Computed values

DFT-r2SCAN predicts that orthorhombic AlBiO$_3$ (Pcca) has a volume of 13.3 Å³/atom.
When unstrained BaSi2 (Pnma) is measured, the volume is 29.03 Å³/atom (diffraction). DFT-r2SCAN gives orthorhombic barium disilicide (Pnma) (-1.5% biaxial strain in the (010) plane) a volume of 28.9 Å³/atom.
DFT-r2SCAN predicts that rhombohedral AgLiNi$_2$Sc$_4$ (R$\bar{3}$m) has a volume of 17.5 Å³/atom.
rev-vdW-DF2 predicts that Sn2VSSe5 (P3m1) has a volume of 23.7 Å³/atom.
SevenNet-l3i5 (machine-learned potential) predicts that orthorhombic Ba$_7$O$_2$Y$_3$ (Cmmm) has a volume of 41.1 Å³/atom.
DFT-r2SCAN gives CuRuNb2 (P4/mmm) a volume of 15.3 Å³/atom.
DFT-r2SCAN predicts that Zr2HgAl (Amm2) has a volume of 20.8 Å³/atom.
DFT-r2SCAN predicts that orthorhombic RhTe$_3$Y$_4$ (Cmmm) has a volume of 28.6 Å³/atom.
Experiment gives unstrained CsVCl3 (P63/mmc) a volume of 26.79 Å³/atom (diffraction). N12 predicts that CsVCl3 (P63/mmc) (+0.5% biaxial strain in the (0001) plane) (remark: doubtful: the run may have ended in a false, metastable or unconverged electronic or spin state) has a volume of 27.0 Å³/atom.
SevenNet-l3i5 (machine-learned potential) gives monoclinic GaN$_6$Sc$_4$Y (P2/m) (+3% uniaxial strain along [100]) a volume of 12.0 Å³/atom.
In experiments on unstrained Bi4Se3 (R-3m), the volume is 30.08 Å³/atom (diffraction). GFN1-xTB (tight binding) gives laitakarite (Bi4Se3) (R-3m) (+1% biaxial strain in the (10-10) plane) a volume of 27.7 Å³/atom.
DFT-PBEsol gives rhombohedral Ni$_3$Pd$_3$Pt$_2$ (R3m) (spins alternating (11-20) planes) a volume of 13.3 Å³/atom.
BEEF-vdW predicts that orthorhombic Hg$_3$MgSe$_2$Te$_2$ (Cmmm) has a volume of 27.6 Å³/atom.
DFT-PBEsol gives monoclinic AlIn$_5$P$_6$ (Pm) a volume of 24.5 Å³/atom.
HISS predicts that tetragonal In$_3$La$_2$Pd$_4$Si (P$\bar{4}$m2) has a volume of 21.8 Å³/atom.
DFT-PBEsol predicts that AuInSb (I4mm) has a volume of 22.5 Å³/atom.
When unstrained CaAuBi (F-43m) is measured, the volume is 26.80 Å³/atom (diffraction). PET-MAD-S 1.6 (machine-learned potential) gives CaAuBi (P63mc) (+1.5% biaxial strain in the (0001) plane) a volume of 26.7 Å³/atom.
r2SCAN+D3(BJ) predicts that rhombohedral Al$_7$Mo$_6$ (R$\bar{3}$m) (+2% uniaxial strain along [0001]) has a volume of 14.8 Å³/atom.
DFT-r2SCAN gives BaPbAl4S8 (P422) (+3% biaxial strain in the (100) plane) a volume of 25.5 Å³/atom.
DFT-HSE06 gives tetragonal OSSb (I4/mmm) (at 6 GPa) a volume of 16.2 Å³/atom.
In the lab, C4H12Br6O4Ta2 (P-1) shows a volume of 14.38 Å³/atom (100 K, diffraction). rVV10 predicts that triclinic C$_4$H$_{12}$Br$_6$O$_4$Ta$_2$ (P$\bar{1}$) has a volume of 14.6 Å³/atom.
r2SCAN+rVV10 predicts that RuVCoGa (F-43m) has a volume of 12.6 Å³/atom.
Experimentally, unstrained HgS (F-43m) has a volume of 25.05 Å³/atom (diffraction). DFT-HSE06 gives beta-HgS (F-43m) (+1.5% biaxial strain in the (001) plane) (remark: doubtful: the k-mesh, or the interpolation on it, may be too coarse) a volume of 26.3 Å³/atom.
DFT-r2SCAN gives monoclinic CFeSi (C2/m) (no spin) a volume of 9.4 Å³/atom.
When Al2Ca (Fd-3m) is measured, the volume is 21.49 Å³/atom (diffraction). MACE-MPA-0 (machine-learned potential) predicts that rhombohedral Al$_2$Ca (R$\bar{3}$m) (remark: doubtful: it relaxed to a cell whose proportions differ from the given one's by over 8%) has a volume of 23.4 Å³/atom.
HSE06+D3 gives SiP2O6F2 (P-3) (+1.5% biaxial strain in the (0001) plane) a volume of 11.8 Å³/atom.
MACE-MPA-0 (machine-learned potential) predicts that orthorhombic Fe$_5$MnPt$_4$ (Pmmm) has a volume of 13.7 Å³/atom.
DFT-PBEsol predicts that triclinic Ba$_2$S$_5$SnSr$_2$ (P1) has a volume of 28.3 Å³/atom.
In the lab, C6H8Br4Hg2N2 (P-1) shows a volume of 15.39 Å³/atom (100 K, diffraction). r2SCAN+D3(BJ) gives C6H8Br4Hg2N2 (P-1) a volume of 15.2 Å³/atom.
HISS predicts that orthorhombic Nb$_3$Ta$_2$W$_3$ (Immm) has a volume of 17.0 Å³/atom.
SevenNet-0 (machine-learned potential) gives monoclinic As$_4$Ga$_3$In$_5$P$_4$ (Cm) (+1.5% biaxial strain in the (010) plane) a volume of 26.0 Å³/atom.
In the lab, ThS (Fm-3m) shows a volume of 22.93 Å³/atom (diffraction). DFT (LDA) predicts that NaCl-type thorium monosulfide has a volume of 22.4 Å³/atom.